Calculated properties

When CaSc2TiO6 (R3) is calculated with r2SCAN meta-GGA, the static permittivity is 20.9.
We ran DFT (PBEsol) on Sn2SeTe (Pmmn) and found that its volume is 28.7 Å³ per atom.
When Ca2Al2In (Immm) is calculated with HSEsol, the calculated band gap is 0.00 eV.
We ran DFT (PBEsol) on TaRh2 (Cmmm) (-1.6% (001) biaxial strain) and found that its volume is 14.4 Å³ per atom.
We ran DFT-LDA on NaGaSTe (P-3m1) and found that its energy of formation is -0.25 eV per atom.
When AlAsO4 (Cmcm) is calculated with PET-OMAD-S (machine-learned potential) (remark: without LO-TO splitting), the top optical phonon is 908 cm⁻¹.
We ran AM05 on ZnPt2In (Pmm2) (remark: without LO-TO splitting) and found that its top optical phonon is 201 cm⁻¹.
When ScGaAl2N4 (Cmmm) is calculated with r2SCAN meta-GGA, the calculated band gap is 2.62 eV.
We ran WC on MgIn2 (P-62m) (remark: doubtful) and found that its density of states within about 0.2 eV of the Fermi level is 0.475 states/eV per atom.
When Cs3Ag2Cl (P4/mmm) is calculated with r2SCAN meta-GGA, the lowest optical phonon at the zone centre (negative if imaginary) is 28.69 cm⁻¹.
When Ga2Se2S (Cm) (-3% biaxial strain in the (100) plane) is calculated with r2SCAN+D3(BJ), the lattice constant a is 19.62 Å, the lattice constant b is 3.640 Å, the lattice constant c is 5.964 Å, the density is 5.137 g/cm³, the mean distance to the nearest neighbour is 2.351 Å and the shortest distance from S to its first shell of neighbours is 2.263 Å.
When Y3SiC (Pm-3m) is calculated with MACE-MPA-0 (machine-learned potential), the lowest optical phonon at the zone centre (negative if imaginary) is 99.27 cm⁻¹.
When Ba4SiP (P4/mmm) is calculated with HSE06 hybrid DFT (remark: without LO-TO splitting), the top optical phonon is 212 cm⁻¹.
Experimentally, Ga0.8In0.2As (alloy, F-43m) has a band gap of 1.13 eV (film, 300 K, direct, epitaxial single crystal on (100) GaAs, n = 1e17 to 1e18 cm-3, electroreflectance). When InGa4As5 (R3m) is calculated with DD-PBE0+SOC, the calculated band gap is 0.27 eV.
When AlN (P63mc) is measured, the volume is 10.43 Å³/atom (diffraction). We ran PBEsol+D3(BJ) on AlN (R3m) and found that its volume is 10.3 Å³ per atom.
We ran DFT (PBEsol) on PbSnS2 (R-3m) and found that its lowest optical phonon at the zone centre (negative if imaginary) is 47.73 cm⁻¹.
We ran SCAN+rVV10 on Cu3Ge (Pm-3m) and found that its energy of formation is -0.03 eV per atom.
When 3R-MoSSe (R3m) (+1.5% biaxial strain in the (0001) plane) is calculated with rev-vdW-DF2, the volume is 19.5 Å³ per atom.
We ran HSE06 hybrid DFT on Sc3TiBi2P2 (P3m1) and found that its density of states within about 0.2 eV of the Fermi level is 0.577 states/eV per atom.
We ran r2SCAN meta-GGA on BeMgSn2As4 (I-42m) and found that its lowest optical phonon at the zone centre (negative if imaginary) is 78.81 cm⁻¹.
When Pt6AgSb (Fm-3m) is calculated with r2SCAN meta-GGA, the calculated band gap is 0.00 eV.
We ran r2SCAN+D3(BJ) on TaV2S5Se (P3m1) (remark: doubtful) and found that its shear modulus (Hill average) is 31.76 GPa, its Young's modulus (Hill average) is 78.63 GPa, its elastic constant C11 is 181.9 GPa, its elastic constant C12 is 54.29 GPa, its elastic constant C13 is 10.09 GPa and its elastic constant C33 is 47.27 GPa.
When Zn4S2SeTe (P3m1) is calculated with BEEF-vdW (remark: doubtful: the gap is so narrow that the bands may be inverted), the mean electron mass is 0.11 electron masses.
We ran r2SCAN meta-GGA on Ba2Ag2SeTeF2 (P4mm) (-1.5% biaxial strain in the (100) plane) and found that its energy relative to the unstrained cell is 3.105 meV/atom and its mean in-plane stress, positive in tension is -1.420 GPa.
When CuCl3 (C2/m) (-3.6% uniaxial strain along [001]) is calculated with r2SCAN+D4, the net moment is 0.00 μB per atom.
Experiment gives Sr3Sc2Ag2O5Se2 (I4/mmm) a band gap of 2.4 eV (polycrystal, 295 K, diffuse reflectance). We ran DFT-LDA on Sr3Sc2Ag2O5Se2 (I4/mmm) and found that its calculated band gap is 1.15 eV.
We ran r2SCAN meta-GGA on LN-type ZnTiO3 ([0001] axis strained uniaxially by -3%) and found that its lowest optical phonon at the zone centre (negative if imaginary) is 127.7 cm⁻¹, its mean electronic relative permittivity is 5.630, its long-wavelength refractive index (mean over directions) is 2.373 and its birefringence (extraordinary less ordinary index) is -0.165.
We ran LMBJ on GaAl2As3 (Cmc21) and found that its hole mass (harmonic mean over directions) is 0.313 m_e.
When ScSb (P63/mmc) (at 2 GPa) is calculated with r2SCAN meta-GGA, the lattice constant a is 4.113 Å, the lattice constant c is 6.902 Å, the density is 5.476 g/cm³, the mean distance to the nearest neighbour is 2.935 Å, the shortest distance from Sc to its first shell of neighbours is 2.935 Å and the longest distance from Sc to its first shell of neighbours is 2.935 Å.
We ran PET-OMat-S (machine-learned potential) on Au4ZnGe2 (P4/mmm) (remark: without LO-TO splitting) and found that its top optical phonon is 151 cm⁻¹.
When HfTaTi2N4 (Cmmm) is calculated with PET-OMAD-S (machine-learned potential) (remark: without LO-TO splitting), the top optical phonon is 646 cm⁻¹.
When Si7C (Amm2) (-2% (010) biaxial strain) is calculated with r2SCAN meta-GGA, the volume is 16.9 Å³ per atom.